Computed values

MACE-MPA-0 (machine-learned potential) predicts that PtO (Fm3̄m) has an atomic volume of 12.5 Å³ per atom. In the lab, PtO (P42/mmc) shows a volume of 12.34 Å³/atom (diffraction).

DFT-LDA predicts that Sc₅GeSeS₄ (C2/m) (ε_biax = +1.2% in the (010) plane) has a mean density of states in a window of roughly ±0.4 eV centred on EF of 0.235 states/eV per atom.

HSE12s predicts that Pd₈Mn (I4/mmm) (ferromagnetic order) has a mean density of states in a window of roughly ±0.4 eV centred on EF of 0.431 states/eV per atom, a spin polarisation in the vicinity of the Fermi level of -59.16 % and a max. atomic spin moment ms of 4.500 Bohr magnetons.

r2SCAN+D3(BJ) gives ordered Ga₀.₈₇₅Al₀.₁₂₅Te₀.₁₂₅Se₀.₈₇₅ (P3m1) (uniaxial [11̄00] strain of -1%) an elastic strain energy of 0.780 meV per atom and a uniaxial stress (tension positive) of -0.945 GPa.

DFT-LDA predicts that NiS₂ (P3̄m1) (remark: doubtful: it relaxed to a cell whose proportions differ from the given one's by over 8%) has a heat of formation of -0.49 eV atom⁻¹. Experiment gives NiS2 (phase not stated) a formation enthalpy of -140 kJ/mol (298 K, from rhombic sulfur).

DFT (PBEsol) gives Al₃Ni₂Cr (P4/mmm) (ε_biax = -2% in the (001) plane) (remark: not the ground state) an atomic volume of 12.1 Å³ per atom.

r2SCAN+D3(BJ) gives C26H26Cl2N2S3 (P-1) (remark: doubtful) a harmonic mean of the directional hole effective masses of 6.245 m₀.

rigid-ion Morse (force field) gives SnZrSr₂O₆ (C2/m) a softest optical mode frequency at q = 0 (negative if unstable) of 45.95 cm-1.

WC predicts that AlY (Cmcm) has a mean density of states in a window of roughly ±0.2 eV centred on EF of 1.177 states/eV per atom and an average Fermi velocity of 2.704 10⁵ m/s.

PET-MAD-S 1.6 (machine-learned potential) gives ordered Nb₂In₀.₅Ga₀.₅C (P6̄m2) (ε_biax = -1.6% in the (0001) plane) an atomic volume of 14.9 Å³ per atom.

HSE06 hybrid DFT predicts that CrBaO₄ (I4₁/a) (uniaxial [100] strain of -1.5%) has a calculated lowest direct band-gap energy E_dir of 3.952 eV. Experiment gives unstrained CrBaO4 (Pnma) a band gap of 2.63 eV.

DFT (PBEsol) predicts that TaYN₂O (C2/m) has a shortest Ta nearest-neighbor distance of 2.027 Å.

HSE06 hybrid DFT gives TaGe₂ (Pnma) (uniaxial [100] strain of +0.5%) a calculated band gap Eg of 0.00 eV. In experiments on unstrained TaGe2 (C40, P6222), the band gap is 0 eV (a metal, no gap).

GFN1-xTB (tight binding) gives In3GaN4 (R-3m) (at 5 GPa) an atomic volume of 12.9 Å³ per atom.

DFT (PBEsol) gives BeCd4S5 (I-4) (+1.5% biaxial strain in the (001) plane) an electron band mass of 0.16 m₀.

vdW-DF3-opt2 predicts that nevskite (BiSe) (P-3m1) (+1.5% shear strain between [11-20] and [0001]) has a calculated band gap Eg of 0.00 eV.